Calculated properties

BiVO₄ (Pmn2₁) / PBE / volume: 18 Å³/atom; vs experiment: BiVO4 (Pbcn): volume 13.46 Å³/atom (diffraction)